Simulation summary

Cd2AsCl [P3m1] was studied in GGA-PBE (remark: without LO-TO splitting), where its top zone-centre optical mode equals 196 1/cm.
Within vdW-DF2, cubic tin monophosphide (-3% uniaxial strain along [001]) (remark: without LO-TO splitting) is found to have a top zone-centre optical mode of 121 1/cm.
EuGe2-type CaSi2 [P-3m1] (-2.25% biaxial strain in the (11-20) plane) was studied in MACE-MPA-0 (machine-learned potential) (remark: without LO-TO splitting), where its top zone-centre optical mode equals 415 1/cm. In experiments on unstrained CaSi2 (layered Zintl phase, R-3m), the highest zone-centre phonon is 415 cm⁻¹ (powder, Raman spectroscopy).
Within MACE-MPA-0 (machine-learned potential), HfZr2SiO8 [Pmm2] (remark: without LO-TO splitting) is found to have a top zone-centre optical mode of 712 1/cm.
Mg4CdPdAs4 [Pm] was studied in MACE-MPA-0 (machine-learned potential) (remark: without LO-TO splitting), where its top zone-centre optical mode equals 258 1/cm.
Within BLYP+D3, zinc telluride [F-43m] (+2.4% biaxial strain in the (001) plane) (remark: without LO-TO splitting) is found to have a top zone-centre optical mode of 174 1/cm. In the lab, unstrained ZnTe (zinc blende, F-43m) shows a highest zone-centre phonon of 177 cm⁻¹ (single crystal, 300 K, off-resonance Raman).
Within r2SCAN meta-GGA, B2 nickel monoaluminide [Pm-3m] (+3.6% uniaxial strain along [001]) (remark: without LO-TO splitting) is found to have a top zone-centre optical mode of 308 1/cm.
Within GGA-PBE, MgCdSe2 [R3m] (-0.5% biaxial strain in the (10-10) plane) (remark: without LO-TO splitting) is found to have a top zone-centre optical mode of 270 1/cm.
Rh2Ni3Al10 [P4/mmm] (+4.5% biaxial strain in the (001) plane) was studied in GGA-PBEsol (remark: without LO-TO splitting), where its top zone-centre optical mode equals 417 1/cm.
Zn2SSe [R3m] was studied in GGA-PBEsol (remark: without LO-TO splitting), where its top zone-centre optical mode equals 301 1/cm.
Within non-SCC DFTB (tight binding), β-quartz silica (+0.5% biaxial strain in the (0001) plane) (remark: without LO-TO splitting) is found to have a top zone-centre optical mode of 1207 1/cm. Experiment gives unstrained SiO2 (P42/mnm) a highest zone-centre phonon of 966.2 cm⁻¹ (Raman).
Ca4GeBr4 [P-43m] was studied in PET-OMat-S (machine-learned potential) (remark: without LO-TO splitting), where its top zone-centre optical mode equals 212 1/cm.
Within PET-OMat-S (machine-learned potential), BaCa2Bi2 [P-3m1] (remark: without LO-TO splitting) is found to have a top zone-centre optical mode of 162 1/cm.
Ag2PbSnSe4 [I-4] was studied in PBE+D3(BJ) (remark: without LO-TO splitting), where its top zone-centre optical mode equals 210 1/cm.
Within GGA-PBE, Mg2CdZnO4 [Pm] (remark: without LO-TO splitting) is found to have a top zone-centre optical mode of 567 1/cm.
hexagonal lanthanum oxide was studied in GGA-PBEsol (remark: without LO-TO splitting), where its top zone-centre optical mode equals 439 1/cm. When it is measured, the highest zone-centre phonon is 408 cm⁻¹ (single crystal, Raman spectroscopy).